DFT results

| crystal | space group | functional | formation energy [eV/atom] | experimental value |
|---|---|---|---|---|
| Au3Pt7Se20 | No. 10 | r2SCAN+rVV10 | -0.28 | - |
| BaO5Si2 | No. 14 | r2SCAN | -3.03 | BaO5Si2 (Pnma): formation enthalpy -2553 kJ/mol, or -3.307 eV/atom (298 K, calorimetry) |
| AlCaO4Y | No. 62 | r2SCAN | -3.53 | - |
| Hf2N6Pb2Sc5 | No. 194 | r2SCAN+rVV10 | -1.76 | - |
| Hf7In2N8 | No. 166 | r2SCAN | -1.62 | - |
| Mg2PdRh | No. 225 | r2SCAN | -0.63 | - |
| ScTa2AlB4 | P63/mmc | r2SCAN | -0.80 | - |
| AgMoO8TeV | No. 13 | r2SCAN | -1.71 | - |
| B3NaO7Si | No. 4 | r2SCAN+rVV10 | -2.64 | - |
| Cu18Ga8In9O36Tl | No. 164 | r2SCAN | -1.32 | - |
| BrPZn2 | No. 122 | HSE06 | -0.58 | - |
| Ac2O5Ti | No. 33 | r2SCAN | -3.65 | - |
| S4O11 | P21 | r2SCAN | -1.09 | - |
| hexagonal MoP | - | r2SCAN | -0.71 | - |
| NaPb12S14W | No. 148 | r2SCAN+rVV10 | -0.65 | - |
| GeLiMgS3 | No. 162 | r2SCAN+rVV10 | -1.16 | - |
| Zr3Ti3BSb2 | P-62m | r2SCAN | -0.71 | - |
| Ba2Pt2Al | C2/c | r2SCAN | -0.86 | - |
| anatase-type O2Zr | - | r2SCAN0 | -3.78 | O2Zr (phase not stated): formation enthalpy -1100 kJ/mol (298 K) |
| O7SbSc2Y | No. 63 | r2SCAN | -3.20 | - |
| N10Sc2Zr7 | No. 12 | r2SCAN | -1.94 | - |
| ordered HfGe0.5Si1.5 | No. 38 | r2SCAN | -0.53 | - |
| Be2CuGaS4 | No. 82 | HSE06 | -0.95 | - |
| HfNbO4 | No. 12 | r2SCAN | -3.25 | - |
| CaO4Y2 | No. 62 | r2SCAN | -3.64 | - |
| Li7AgGa8Te16 | P-4 | r2SCAN | -0.69 | - |
| CaF2KNSr | No. 164 | r2SCAN | -2.40 | - |
| Sr2HfO4 | Pbam | HSE06 | -3.22 | - |
| Cu2Pb4S8Sr3 | No. 2 | r2SCAN | -1.20 | - |
| Ca7O48PoTa16 | No. 8 | r2SCANh | -3.12 | - |
| NaP4Si2Ta | No. 160 | r2SCAN | -0.44 | - |
| AlMn2O8Sc3 | No. 212 | r2SCANh | -3.25 | - |